Computed values

Task: estimate the r2SCAN meta-GGA result for trigonal YRhWO6 (yttrium rhodium tungsten oxide) [P-31c, trigonal].
Answer: atomic volume 12.4 A^3/atom

Q: What does r2SCAN+U+rVV10 give for cubic Cs2MnCl6 (cesium manganese chloride) [Fm-3m, cubic]?
A: The atomic volume is 28.6 A^3/atom.

Task: estimate the r2SCAN+U result for orthorhombic ZrO2 (zirconium oxide) [Pbcn, orthorhombic] (no spin).
Answer: atomic volume 12.4 A^3/atom
When ZrO2 (P21/c) is measured, the volume is 11.73 Å³/atom (298 K, diffraction).

Task: estimate the r2SCAN+rVV10 result for monoclinic Ga2AlSbTe6 [C2/m, monoclinic].
Answer: atomic volume 33.0 A^3/atom

Task: estimate the r2SCAN meta-GGA result for ScRuSn2 [I4/mmm].
Answer: atomic volume 20.7 A^3/atom

Q: What does r2SCAN+U give for triclinic Ni2MoO6 (nickel molybdenum oxide) [P1, triclinic]?
A: The atomic volume is 11.2 A^3/atom.

Task: estimate the rev-vdW-DF2 result for tetragonal NiGaSe2 (nickel gallium selenide) [I-42d, tetragonal].
Answer: atomic volume 21.5 A^3/atom

Task: estimate the r2SCAN+rVV10 result for chalcopyrite ZnGeSb2 [I-42d].
Answer: atomic volume 28.1 A^3/atom

Task: estimate the r2SCAN meta-GGA result for trigonal BiOsTcO6 (bismuth osmium technetium oxide) [P-31c, trigonal].
Answer: atomic volume 13.1 A^3/atom

Task: estimate the r2SCANh result for rhombohedral LiBe2AlO4 (lithium beryllium aluminum oxide) [R-3m, rhombohedral].
Answer: atomic volume 7.4 A^3/atom

Task: estimate the r2SCAN+U result for K2Co(SeO4)2·2H2O [P-1].
Answer: atomic volume 12.5 A^3/atom
In experiments on it, the volume is 12.52 Å³/atom (diffraction).

Task: estimate the r2SCAN+rVV10 result for tetragonal Y2Ni2S5 (yttrium nickel sulfide) [P42/m, tetragonal].
Answer: atomic volume 19.1 A^3/atom

Task: estimate the r2SCAN meta-GGA result for cubic Fe21Al2B6 (iron aluminum boride) [Fm-3m, cubic].
Answer: atomic volume 10.5 A^3/atom

Q: What does r2SCAN meta-GGA give for tetragonal Fe5BeB2 (iron beryllium boride) [I4/mcm, tetragonal]?
A: The atomic volume is 9.3 A^3/atom.

Task: estimate the r2SCAN+rVV10 result for MoSe4 [P1].
Answer: atomic volume 23.7 A^3/atom

Q: What does r2SCAN meta-GGA give for orthorhombic Pd9Te (palladium telluride) [Cmmm, orthorhombic]?
A: The atomic volume is 15.6 A^3/atom.

Q: What does r2SCAN+rVV10 give for trigonal CuSe (copper selenide) [P-3m1, trigonal]?
A: The atomic volume is 19.7 A^3/atom.
In the lab, CuSe (P63/mmc) shows a volume of 19.31 Å³/atom (diffraction).

Task: estimate the r2SCAN meta-GGA result for tetragonal Mg4Si (magnesium silicide) [P-421c, tetragonal].
Answer: atomic volume 21.6 A^3/atom

Task: estimate the r2SCAN+rVV10 result for triclinic PtRh2Se5 (platinum rhodium selenide) [P-1, triclinic].
Answer: atomic volume 19.5 A^3/atom

Q: What does r2SCAN meta-GGA give for orthorhombic SrCaTi2O6 (strontium calcium titanium oxide) [Cmcm, orthorhombic]?
A: The atomic volume is 11.6 A^3/atom.

Task: estimate the r2SCANh result for NiSnO3 [R-3].
Answer: atomic volume 11.0 A^3/atom

Task: estimate the HSE06 hybrid DFT result for tetragonal CoF2 (cobalt fluoride) [P42/mnm, tetragonal].
Answer: atomic volume 11.8 A^3/atom
Experiment gives it a volume of 11.68 Å³/atom (293 K, diffraction).

Task: estimate the r2SCAN+U result for Ag3NiNbO5 [P-1].
Answer: atomic volume 13.5 A^3/atom

Q: What does r2SCAN+U+rVV10 give for orthorhombic LaFeSnO5 (lanthanum iron tin oxide) [P212121, orthorhombic]?
A: The atomic volume is 13.0 A^3/atom.